When Y3ScB8 (space group P6/mmm) is calculated with MACE-MPA-0 (machine-learned potential), the volume is 11.5 Å³ per atom. We ran RPBE on an ultrathin sheet of ScGeSbTe4 (space group R3m) (1 layer) (remark: doubtful) and found that its ionization potential is 4.68 eV. We ran PBEsol on Co6Ni2Si3Ge (space group Pm) and found that its density of states within about 0.4 eV of the Fermi level is 0.903 states/eV per atom, its spin polarisation near the Fermi level is -14.17 %, its largest spin moment on one atom is 0.476 μB and its energy of mixing from Co3NiGe2 and Co3NiSi2 in the Pm structure is 6.878 meV/atom. We ran LDA on 3R-calcium disilicide (under -1.2% of biaxial strain in the (0001) plane) (remark: doubtful) and found that its density of states within about 0.4 eV of the Fermi level is 0.216 states/eV per atom. We ran PBE on a (100)-oriented surface of MnP-type platinum silicide (11.2 Å film) (remark: doubtful: it includes the strain energy of another functional's geometry) and found that its surface energy is 1.41 J/m². We ran PBE+D3 on an ultrathin sheet of SnSSe (space group P3m1) (1 layer) (remark: doubtful) and found that its ionization potential is 6.01 eV. We ran PBEsol on HfMn3Fe3Si6 (space group P2) (remark: not the ground state) and found that its computed band gap is 0.00 eV. We ran r2SCAN on a neutral missing molybdenum atom (v_Mo) (site 1 of 2) in W2Mo3 (space group C2/m) (25-atom cell) and found that its density of states within about 0.4 eV of the Fermi level is 0.532 states/eV per atom. When zincblende mercury telluride is calculated with r2SCAN, the volume is 35.5 Å³ per atom. Measurements on it find a volume of 33.50 Å³/atom (diffraction). We ran PBE on the (0001) surface of GaP (space group R-3m) (12.6 Å film) and found that its work function is 4.44 eV. When GaP (F-43m) is measured, the work function is 4.8 eV. When a (110)-oriented surface of schiavinatoite (BNbO4) (4.4 Å film) is calculated with PW91 (remark: doubtful: it includes the strain energy of another functional's geometry), the surface energy is 1.30 J/m². When a (0001)-oriented surface of trigonal tellurium (15.9 Å film) is calculated with PBEsol+SOC (remark: doubtful: it includes the strain energy of another functional's geometry), the surface energy is 0.38 J/m². We ran optB88-vdW on a (100)-oriented surface of GeSc2Se2Te2 (space group Imm2) (8.4 Å film) and found that its computed smallest direct gap is 0.553 eV. We ran MACE-MPA-0 (machine-learned potential) on Cs3KAg4O4 (space group Imm2) and found that its volume is 27.1 Å³ per atom. When a (100)-oriented surface of InAlP2 (space group Pmn21) (4.0 Å film) is calculated with r2SCAN, the ionization potential is 6.01 eV. When a (100)-oriented surface of aluminum phosphate (space group I-4) (10.1 Å film) is calculated with HSE06@PBE, the computed band gap is 5.75 eV. Experiment gives bulk AlPO4 (phase not stated) an optical gap of 8.1 eV. When a (100)-oriented surface of MnP-type nickel monosilicide (5.1 Å film) is calculated with PBEsol, the work function is 4.92 eV. Measurements on NiSi (Pnma) find a work function of 4.82 eV. When sulfur replacing tellurium (S_Te) in WTiSe2Te2 (space group P-6m2) (1 in 8) is calculated with optB88-vdW, the density of states within about 0.4 eV of the Fermi level is 0.432 states/eV per atom. When AsSbSeTe2 (space group Imm2) is calculated with PBE (remark: doubtful: it includes the strain energy of another functional's geometry), the formation energy is 0.08 eV per atom. We ran GFN1-xTB (tight binding) on GaAl2AsP2 (space group Imm2) and found that its volume is 21.8 Å³ per atom. When WMoTe4 (space group Cm) is calculated with rVV10, the mean spacing of the layers is 7.125 Å. When a (100)-oriented slab of Li2VAlO4 (about 10 Å thick (on the ordered crystal's own axes), with Co for the outermost V) is calculated with r2SCAN, the ionization potential is 3.92 eV. When bismuth replacing antimony (Bi_Sb) in BaPtSb (space group P-6m2) (1 in 8) is calculated with rSCAN (remark: doubtful), the density of states within about 0.4 eV of the Fermi level is 0.517 states/eV per atom. When In2GaAlO6 (space group R3) is calculated with PBEsol, the mean electron effective mass is 0.22 electron masses.